orthorhombic Cs$_3$BrI$_2$ (#65), (1 0 0) face, slab thickness = 12.6 Å
functional: PBE0@PBE
computed bandgap energy: 5.04 eV

monoclinic AlInO$_3$ (#8)
functional: MACE-MPA-0 (machine-learned potential)
average volume per atom: 11.8 Å³ per atom

orthorhombic GeS, 2D sheet, layer number N = 1
functional: rev-vdW-DF2
VBM depth below vacuum: 5.22 eV
measured: GeS (orthorhombic (GeS-type, Pnma)): ionisation energy = 5.7 eV (photoemission)

rhombohedral AlAuNi$_2$Sb$_2$ (#160), (11-20) face, slab thickness = 8.3 Å
functional: LDA
remark: doubtful: it includes the strain energy of another functional's geometry
surface energy γ: 1.26 J/m2

InScZnO4 (R3m), (11-20) surface, 6.8 Å film
functional: PBE
VBM depth below vacuum: 5.32 eV

trigonal Ge$_2$SiC (#156), (11-20) face, slab thickness = 7.0 Å
functional: r2SCAN
EA: 4.34 eV

RhGe (Pnma), (100) surface, 11.3 Å film
functional: AM05
computed bandgap energy: 0.00 eV
measured: bulk RhGe (Pnma): band gap = 0 eV (a metal, no gap)

cubic NbC (#216)
functional: PBEsol
average volume per atom: 13.8 Å³ per atom
measured: NbC (Fm-3m): volume = 11.16 Å³/atom (diffraction)

hexagonal WTaSe$_4$ (#187), P on the Se site (next to 3 W), +0.5% biaxial strain in the (0001) plane, 1/16 doping
functional: PBE+D3(BJ)
substitution energy: 1.05 eV

tetragonal ordered In$_{0.5}$Al$_{0.5}$N (#122), (1 1 0) face, slab thickness = 8.3 Å
functional: PW91
VBM depth below vacuum: 5.28 eV

Zn2SnO4 (Pbam), (010) surface, 4.9 Å film
functional: r2SCAN
VBM depth below vacuum: 6.32 eV
measured: Zn2SnO4 (Fd-3m): ionisation energy = 7.94 eV

orthorhombic CuSeS (#29), (1 0 0) face, slab thickness = 12.0 Å
functional: PET-OMAD-S (machine-learned potential)
surface energy γ: 0.25 J/m2

W3Mo2 (I4/mmm), (110) surface, 8.9 Å film
functional: r2SCAN
remark: doubtful
D(E) averaged from about 0.2 eV below to about 0.2 eV above E$_F$: 0.745 states/eV per atom

Al10As2Sb3P5 (Pm)
functional: mBJ
conduction-band effective mass: 0.32 m_e

monoclinic ordered TiGe$_{0.5}$Si$_{1.5}$ (#13), (0 0 1) face, slab thickness = 6.4 Å
functional: SevenNet-l3i5 (machine-learned potential)
surface energy γ: 1.59 J/m2

ordered Mo$_{0.25}$W$_{0.75}$Se$_{0.5}$Te$_{1.5}$, 2D sheet
functional: r2SCAN
remark: doubtful: it includes the strain energy of another functional's geometry
formation energy per atom: -0.20 eV per atom

rhombohedral AlGaO$_3$ (#155), Ge on the Al site, 1/8 substitution
functional: PBE
a-axis length: 4.977 Å
cell parameter along the c axis: 13.47 Å
average of the 6 shortest interatomic distances from the doping site: 2.060 Å
change in average atomic volume: 2.202 %

bcc W, (1 1 1) face, slab thickness = 5.5 Å
functional: PBE
average nearest-neighbor distance ⟨d$_{NN}$⟩: 2.559 Å
slab thickness d between the centres of the outermost atoms: 3.928 Å
minimum interatomic distance: 2.550 Å

tetragonal Co$_2$FeAl (#123), Mo on the Fe site, 25% Mo-doped
functional: PBEsol
remark: doubtful
cell parameter along the c axis: 2.855 Å

monoclinic MoW$_2$S$_6$ (#8)
functional: PBE+D3(BJ)
a-axis length: 15.09 Å
lattice parameter b: 3.155 Å
cell parameter along the c axis: 7.034 Å
calculated density: 6.998 g/cc
average nearest-neighbor distance ⟨d$_{NN}$⟩: 2.403 Å
∠(a, c) of the conventional cell: 111.7 degrees

4Ha-NbSe$_2$, 2D sheet, 3 monolayers
functional: PBE+D3(BJ)
remark: doubtful: differences from other cells or methods may come from unequal k-meshes, smearings or other settings
energy of cleavage: 0.63 J/m2

orthorhombic Sn$_4$Pt (#68)
functional: LDA (VWN)
computed bandgap energy: 0.00 eV
measured: band gap = 0 eV (orthorhombic Sn4Pt type, metallic, no gap)

trigonal RuWSi (#157), neutral W antisite on the Si site (3-fold site), 27-atom supercell
functional: r2SCAN
average outward movement of the atoms coordinating the defect site: 0.058 Å
greatest distance moved by any host atom: 0.093 Å

trigonal Ge$_2$SbScSe$_5$ (#156), 2D sheet, layer number N = 1
functional: r2SCAN+rVV10
remark: doubtful: it includes the strain energy of another functional's geometry
formation energy per atom: -0.65 eV per atom

orthorhombic SnMnCu$_2$S$_4$ (#42)
functional: PBE
D(E) averaged from about 0.4 eV below to about 0.4 eV above E$_F$: 0.170 states/eV per atom
spin polarization P close to the Fermi level: 13.29 %
max. atomic spin moment m$_s$: 3.935 Bohr magnetons
measured: SnMnCu2S4 (I-42m): ordered moment = 4.28 μB (single crystal, for Mn, 2 K, single-crystal neutron diffraction)

molybdenite (MoS$_2$) (#194), neutral interstitial Mo, supercell size: 24 atoms, chemical potential limit: S-rich
functional: MACE-MPA-0 (machine-learned potential)
remark: doubtful: it includes the strain energy of another functional's geometry
energy of formation: 3.41 eV

D023 HfAl3 (I4/mmm), Nb substituting for Hf, 12.5% Nb
functional: RPBE
D(E) averaged from about 0.4 eV below to about 0.4 eV above E$_F$: 0.291 states/eV per atom

tetragonal HfO$_2$ (#137), (1 0 0) face, slab thickness = 5.3 Å
functional: PBEsol
VBM depth below vacuum: 4.60 eV

ZrSnSe4 (P2/m)
functional: r2SCAN
D(E) averaged from about 0.4 eV below to about 0.4 eV above E$_F$: 0.176 states/eV per atom

fluorite-type CoSi$_2$ (#225), Au on the Co site, 1/8 substitution
functional: PBEsol
a-axis length: 5.379 Å
average of the 8 shortest interatomic distances from the doping site: 2.501 Å
change in average atomic volume: 3.843 %

In2NAs (P3m1), C substituting for N, 1 in 9
functional: r2SCAN
D(E) averaged from about 0.4 eV below to about 0.4 eV above E$_F$: 0.149 states/eV per atom

cubic SnRb$_2$I$_6$
functional: PBEsol+D3(BJ)
formation energy per atom: -1.56 eV per atom